Calculated properties

When orthorhombic TaSi [Pnma] (-1% uniaxial strain along [001]) is calculated with OFR2, the calculated E_gap is 0.00 eV. When monoclinic MnSnS4 [P2/m] is calculated with PBEsol+DMFT, the calculated E_gap is 0.23 eV. We ran DFT (r2SCAN) on monoclinic CrRh2Pt [C2/m] and found that its calculated E_gap is 0.00 eV. We ran DD-RSH-CAM on tetragonal K2AlGaSe4 [I-4] and found that its calculated E_gap is 3.93 eV. We ran HISS on triclinic CuAgGa2Se2Te2 [P1] and found that its calculated E_gap is 1.74 eV. We ran PBEsol+DMFT on trigonal Sc2Ti3N4 [P-3m1] (on the lattice of Sc2Hf3N4) and found that its calculated E_gap is 0.00 eV. We ran PBEsol+D3 on monoclinic Mg8SeSTe6 [Pm] and found that its calculated E_gap is 2.42 eV. When hexagonal SbCu [P63/mmc] is calculated with M06-SX, the calculated E_gap is 0.00 eV. We ran DFT (r2SCAN) on Ca4SSe3 [Cmmm] (-1.2% biaxial strain in the (001) plane) and found that its calculated E_gap is 2.47 eV. When monoclinic Na2LaYTe4 [P2/m] is calculated with hybrid DFT (HSE06), the calculated E_gap is 1.98 eV. We ran hybrid DFT (HSE06) on tetragonal Si4C3Ge [I-42m] (+1% uniaxial strain along [110]) and found that its calculated E_gap is 0.75 eV. When γ-gallium monoselenide [R3m] is calculated with SOGGA11-X, the calculated E_gap is 3.40 eV. In the lab, GaSe (R3m) shows a band gap of 2.1 eV (Photoluminescence). We ran HISS on zinc-blende AlP [F-43m] (+3% shear strain between [110] and [001]) and found that its calculated E_gap is 2.47 eV. In experiments on unstrained AlP (zincblende, F-43m), the band gap is 2.42 eV (300 K, indirect). When monoclinic Cs2K3NaH4F2 [C2] (+0.5% biaxial strain in the (001) plane) is calculated with hybrid DFT (HSE06), the calculated E_gap is 4.20 eV. When ZrNbRu2 [Fm-3m] is calculated with SCAN, the calculated E_gap is 0.00 eV. We ran DFT (PBEsol) on Zn5S4Te [R3m] (at 3 GPa) and found that its calculated E_gap is 0.24 eV. When WCrMo [Fmm2] is calculated with revTPSS, the calculated E_gap is 0.00 eV. We ran hybrid DFT (HSE06) on MgLaAgSiGe [C2221] and found that its calculated E_gap is 0.00 eV. When tetragonal MoAu3Zn2 [P4/mmm] is calculated with DFT-LDA, the calculated E_gap is 0.00 eV. We ran hybrid DFT (HSE06) on rhombohedral barium metatitanate (+1.5% uniaxial strain along [11-20]) and found that its calculated E_gap is 3.78 eV. Measurements on unstrained BaTiO3 (perovskite, P4mm) find a band gap of 3.22 eV. We ran AM05 on orthorhombic Mn2SnS4 [Cmmm] (+1.5% shear strain between [010] and [100]) (remark: doubtful: the gap is so narrow that the bands may be crossed or inverted) and found that its calculated E_gap is 0.14 eV. When orthorhombic Ti2Ge [Fmmm] is calculated with DFT (PBEsol), the calculated E_gap is 0.00 eV. We ran hybrid DFT (HSE06) on Ti2Pt2GeSi [P-4m2] (+2.4% biaxial strain in the (001) plane) and found that its calculated E_gap is 1.46 eV. We ran hybrid DFT (HSE06) on ReWSe2Te2 [P3m1] and found that its calculated E_gap is 0.00 eV. We ran revPBE0 on Pb4Mg3Se2Te5 [R3m] and found that its calculated E_gap is 1.79 eV. We ran HISS on cubic SbRh3 [Pm-3m] and found that its calculated E_gap is 0.00 eV. When cubic Cu7Ge [Fm-3m] (+0.75% shear strain between [110] and [001]) is calculated with HISS+SOC, the calculated E_gap is 0.00 eV. We ran hybrid DFT (HSE06) on SnZn3Se2Te2 [R3m] and found that its calculated E_gap is 1.05 eV. We ran hybrid DFT (HSE06) on OsRuFe2P8 [C2/m] and found that its calculated E_gap is 1.23 eV. When B19 MoRh (+2.4% uniaxial strain along [010]) is calculated with HISS, the calculated E_gap is 0.00 eV. As measured, unstrained MoRh (phase not stated) has a band gap of 0 eV (a metal, no gap). We ran hybrid DFT (HSE06) on orthorhombic BaCa3Sn2Bi2 [Fmmm] and found that its calculated E_gap is 0.00 eV. When hexagonal ZrWGe [P-62m] is calculated with HSE03, the calculated E_gap is 0.00 eV.